Calculated properties

DFT-PBEsol run on Sn3Ge5 (space group Pmc21), As substituting for Ge (site 4 of 5), 5% As finished: unit-cell edge length a = 4.272 Å, cell parameter along the b axis = 7.363 Å, lattice parameter c = 13.87 Å, ⟨d⟩ from the doped site to its 4 NNs = 2.606 Å, atomic volume change ΔΩ/Ω_0 = 0.491 %
DFT (r2SCAN) run on PdSeS (space group Pca2_1, orthorhombic), (010) surface, 17.6 Å film finished: IP = 4.78 eV
r²SCAN+D3(BJ) run on β-Si3N4, (0001) surface, 5.9 Å film finished: electron affinity χ = 3.70 eV; vs experimental value: Si3N4 (amorphous): electron affinity = 2.1 eV
DFT-PBEsol run on MnP, (100) surface slab, about 10 Å thick, with As for the outermost P finished: near-Fermi-level density of states (DOS, window half-width ≈ 0.2 eV) = 0.825 states/eV per atom, spin polarization near E_F = -7.16 %, maximum local spin moment = 2.248 Bohr magnetons
MACE-MPA-0 (machine-learned potential) run on Hf2ZrTiS8 (space group P2/m) (remark: doubtful: it includes the strain energy of another functional's geometry) finished: formation energy from the elements = -1.46 eV/atom
DFT-PBE run on Ga2In3P2As3 (space group R3m, rhombohedral), (11-20) surface, 8.4 Å film finished: surface energy per unit area = 0.46 J/m2
DFT-PBE run on PtAu, (110) surface slab, about 8 Å thick finished: near-Fermi-level density of states (DOS, window half-width ≈ 0.2 eV) = 0.874 states/eV per atom
DFT-PBEsol run on ordered Ta0.5Nb0.5N (space group Pmm2, orthorhombic) finished: formation energy from the elements = -1.37 eV/atom
DFT-PBEsol run on SnCs4Te3S (space group R3m, rhombohedral) finished: V/N = 45.6 A^3/atom
hybrid DFT (HSE06) run on CoNiBr4 (space group C2/m), sheet, 2 layers finished: theoretical band gap E_g = 2.69 eV
MS2 run on Ga2InPAs2 (space group Cm, monoclinic), germanium at the phosphorus position, 1 in 5 (remark: doubtful: it includes the strain energy of another functional's geometry) finished: energy of substitution = 1.56 eV
r²SCAN+D3(BJ) run on Ga2NiS4 (space group P-3m1, trigonal), nanosheet, 1 layer (remark: not the ground state) finished: mean distance to the closest neighbouring atom = 2.259 Å, distance between the outermost atomic planes = 8.833 Å, unit-cell edge length a = 3.608 Å
DFT (r2SCAN) run on hcp Re (space group P63/mmc), (11-20) surface, 6.9 Å film finished: theoretical band gap E_g = 0.00 eV; vs experimental value: bulk Re (P63/mmc): band gap = 0 eV (a metal, no gap)
DFT-PBEsol run on Lu2O3 (space group R-3c, rhombohedral) finished: V/N = 13.4 A^3/atom; vs experimental value: Lu2O3 (I213): volume = 14.02 Å³/atom (diffraction)
MS2 run on Al4P3As (space group Cm) finished: theoretical smallest direct gap = 2.064 eV
DFT (r2SCAN) run on Hf3CN2 (space group P6_322, hexagonal) finished: unit-cell edge length a = 5.481 Å, lattice parameter c = 5.456 Å
DFT-PBEsol run on Ni4As3Bi (space group Imm2, orthorhombic), (100) surface, 7.3 Å film finished: mean distance to the closest neighbouring atom = 2.336 Å, film thickness t from the outermost nuclear positions = 5.921 Å, minimum distance between any two atoms = 2.244 Å
hybrid DFT (HSE06) run on PbZrBa2O6 (space group I4/m, tetragonal), nitrogen at the oxygen position (4-fold site), 16.7% N finished: theoretical energy gap between occupied and unoccupied states = 0.865 eV, net spin magnetization integrated over the cell = 1 Bohr magnetons, maximum local spin moment = 0.585 Bohr magnetons
DFT-PBE run on TiMo2 (space group Fmmm), (010) surface, 6.9 Å film finished: surface energy per unit area = 2.49 J/m2
AM05 run on GaAl3N4 (space group P3m1), under +3% of biaxial strain in the (0001) plane finished: theoretical max. energy gap near E_F = 2.992 eV, theoretical energy gap between occupied and unoccupied states = 2.992 eV; vs experimental value: Al0.75Ga0.25N (alloy, wurtzite, P63mc): band gap = 5.25 eV (film, 300 K, deep-UV photoluminescence)
DFT-PBEsol run on MnS (space group Fm-3m, cubic), chromium at the manganese position, 12.5% Cr (remark: not the ground state) finished: near-Fermi-level density of states (DOS, window half-width ≈ 0.4 eV) = 0.607 states/eV per atom, spin polarization near E_F = -19.65 %, net spin magnetization integrated over the cell = 32.35 Bohr magnetons, maximum local spin moment = 3.897 Bohr magnetons
DFT (LDA) run on WMoCuAl5 (space group P4/mmm) finished: near-Fermi-level density of states (DOS, window half-width ≈ 0.4 eV) = 0.171 states/eV per atom
WC run on LaSi2NbO8 (space group I-4m2, tetragonal), (100) surface, 3.5 Å film finished: electron affinity χ = 5.49 eV
DFT-PBE run on Ga2ZnO4 (space group I4_1/amd, tetragonal) finished: unit-cell edge length a = 5.986 Å, lattice parameter c = 8.461 Å
LAK run on CoPdOS (space group R3m, rhombohedral), fluorine at the oxygen position, 1 in 7 finished: near-Fermi-level density of states (DOS, window half-width ≈ 0.4 eV) = 0.242 states/eV per atom
DFT-PBEsol run on Ir3Sr2O8 (space group R-3m, rhombohedral) finished: formation energy from the elements = -1.50 eV/atom
DFT-PBE run on Cr2C (space group P-3m1), (10-10) surface, 12.1 Å film (remark: doubtful) finished: WF = 3.58 eV
SevenNet-l3i5 (machine-learned potential) run on GaAlAs2 (space group P1), neutral Al vacancy (site 3 of 3), 24-atom cell, from the pure elements finished: E_f = 2.58 eV
DFT (LDA) run on Ge4Si3C3 (space group Cm, monoclinic), antimony at the germanium position (site 3 of 4), 1 in 12 (remark: doubtful: it includes the strain energy of another functional's geometry) finished: energy of substitution = 1.75 eV
DFT-PBEsol run on ordered In0.5Ga0.5P (space group Cm, monoclinic), hafnium at the indium position (site 1 of 2), 11.1% Hf (remark: doubtful: the moment doesn't fit the electron count, so bands are partly filled on this k-mesh) finished: net spin magnetization integrated over the cell = 0.749 Bohr magnetons, maximum local spin moment = 0.265 Bohr magnetons
DFT (r2SCAN) run on ordered W0.25Mo0.75N (space group P-3m1, trigonal), neutral molybdenum vacancy defect (site 2 of 2), 32-atom cell, from the pure elements finished: E_f = -0.08 eV
PBE+D3(BJ) run on NaLiHg (space group P-6m2), Ag substituting for Li, 1 in 12 (remark: doubtful: it includes the strain energy of another functional's geometry) finished: energy of substitution = 0.20 eV